rev-vdW-DF2 run on hexagonal WHfS2Te2 (P-6m2) finished: volume = 22.6 Å³ per atom
PBE run on L11 PtCu (R-3m) finished: mean Fermi velocity = 7.608 10⁵ m/s
PBEsol run on orthorhombic Cs2PbO3 (Cmcm), ε_biax = +3% in the (001) plane (remark: doubtful) finished: hole mass (harmonic mean over directions) = 2.389 m_e, energy relative to the unstrained cell = 9.110 meV/atom
PBE run on orthorhombic manganese disulphide (MnS2) (Pnnm) finished: largest spin moment on one atom = 1.294 μB; vs experimental value: MnS2 (pyrite, Pa-3): ordered moment = 5 μB (for Mn)
PBE run on monoclinic ordered Cd0.5Zn0.5O (Cm), ε_biax = -0.75% in the (001) plane finished: volume = 14.5 Å³ per atom
AM05 run on trigonal TaSiC2 (P3m1), ε_biax = +1.5% in the (0001) plane (remark: doubtful) finished: density of states within about 0.4 eV of the Fermi level = 0.185 states/eV per atom
PET-MAD-S 1.6 (machine-learned potential) run on monoclinic La5N4As (C2/m) finished: lowest optical phonon at the zone centre (negative if imaginary) = 24.39 cm⁻¹
PET-OMAD-S (machine-learned potential) run on orthorhombic ordered Zr0.5Ti0.5Cu (Amm2), ε_biax = -0.8% in the (100) plane finished: volume = 15.3 Å³ per atom
PBE run on Ge3Pb2C3 (P3m1) finished: density of states within about 0.2 eV of the Fermi level = 0.200 states/eV per atom
BLYP+D3 run on wurtzite InP (P63mc) finished: elastic constant C33 = 117.6 GPa, elastic constant C44 = 23.22 GPa
PBE+D3(BJ) run on rhombohedral RbBiO2 (R-3m) finished: calculated band gap = 0.77 eV
PBE run on trigonal ordered Sn3.5Ge1.5C (P3m1) finished: calculated band gap = 0.00 eV
PBE run on hexagonal Sm3Co2B6 (P63/m) finished: formation energy = -0.23 eV per atom
HSE06 run on orthorhombic LiH2OCl (Cmcm), ε_biax = -0.75% in the (100) plane finished: calculated band gap = 6.85 eV
mBJ run on 2H-copper aluminum dioxide (P63/mmc) finished: calculated band gap = 2.20 eV
SCAN run on monoclinic PbSnSSe (C2) (remark: doubtful: it includes the strain energy of another functional's geometry) finished: energy relative to the P2/m order = -7.342 meV/atom
WC run on orthorhombic magnesium ferrite (MgFe2O4) (Cmcm) finished: largest spin moment on one atom = 3.670 μB; vs experimental value: MgFe2O4 (spinel, Fd-3m): ordered moment = 2.48 μB (for Fe, Fe3+ on octahedral B site, 14 mol% Mg on A sites, neutron diffraction)
r2SCAN+D3(BJ) run on demicheleite-(I) (BiSI) (Pnma), -4.5% uniaxial strain along [100], other dimensions held finished: mean distance to the nearest neighbour = 2.804 Å, shortest distance from S to its first shell of neighbours = 2.598 Å, longest distance from S to its first shell of neighbours = 2.735 Å
PBEsol run on CuAl2-type chromium diantimonide (I4/mcm), magnetic moments reversed on every other (001) plane finished: density of states within about 0.4 eV of the Fermi level = 1.096 states/eV per atom, largest spin moment on one atom = 0.000 μB, energy relative to the ferromagnetic start = 145.6 meV per Cr atom; vs experimental value: CrSb2 (marcasite, Pnnm): ordered moment = 1.94 μB (for Cr, neutron diffraction)
PBEsol run on rhombohedral InTaO2 (R-3m), external pressure of 10 GPa finished: change in volume = -15.17 %
PBE run on Sr2HfZrO6 (I4/m), -1% biaxial strain in the (110) plane finished: energy relative to the unstrained cell = 3.310 meV/atom, mean in-plane stress, positive in tension = -3.687 GPa
PBE+D3(BJ) run on trigonal ordered Ga0.5Al0.5P (P3m1), external pressure of 2 GPa finished: volume = 19.9 Å³ per atom
PET-MAD-S 1.6 (machine-learned potential) run on orthorhombic RuNiSnSi (Pmn21), ε_biax = +1.6% in the (100) plane finished: energy relative to the unstrained cell = 4.937 meV/atom, mean in-plane stress, positive in tension = 2.980 GPa
PBE run on tetragonal scandium orthoniobate (ScNbO4) (P-4m2) finished: calculated band gap = 1.81 eV; vs experimental value: ScNbO4 (monoclinic wolframite-type, P2/c): band gap = 4.8 eV (powder, UV-vis diffuse reflectance)
PBE run on rhombohedral ordered Ga0.4Al0.6Sb0.4As0.6 (R3m) finished: density = 4.369 g/cm³, mean distance to the nearest neighbour = 2.536 Å, lattice constant a = 4.199 Å, lattice constant c = 51.42 Å, mean distance from the Sb site to its 4 nearest neighbours = 2.638 Å
PET-OMat-S (machine-learned potential) run on GaAlNP (P3m1), +2.4% uniaxial strain along [11-20] finished: energy relative to the unstrained cell = 3.485 meV/atom, uniaxial stress, positive in tension = 2.760 GPa
SevenNet-0 (machine-learned potential) run on TiYAl2O6 (P-3m1) finished: shear modulus (Hill average) = 75.96 GPa, Young's modulus (Hill average) = 199.7 GPa, elastic constant C11 = 243.7 GPa, elastic constant C12 = 130.8 GPa, elastic constant C13 = 147.9 GPa, elastic constant C33 = 282.0 GPa
PBEsol run on orthorhombic Pb3ZrTi2O9 (Cmmm), external pressure of 2 GPa finished: hole mass (harmonic mean over directions) = 0.450 m_e
r2SCAN+D3(BJ) run on Zn2PBr, isolated sheet finished: calculated band gap = 0.68 eV
MACE-MPA-0 (machine-learned potential) run on cubic TiNbAl2 (Fm-3m) finished: formation energy = -0.15 eV per atom
optB88-vdW run on cubic LuCdSn (F-43m) finished: formation energy = -0.11 eV per atom
PBE run on PtPdSi (F-43m), +1.5% biaxial strain in the (001) plane finished: density of states within about 0.2 eV of the Fermi level = 0.424 states/eV per atom, mean Fermi velocity = 7.068 10⁵ m/s, mean in-plane stress, positive in tension = 2.499 GPa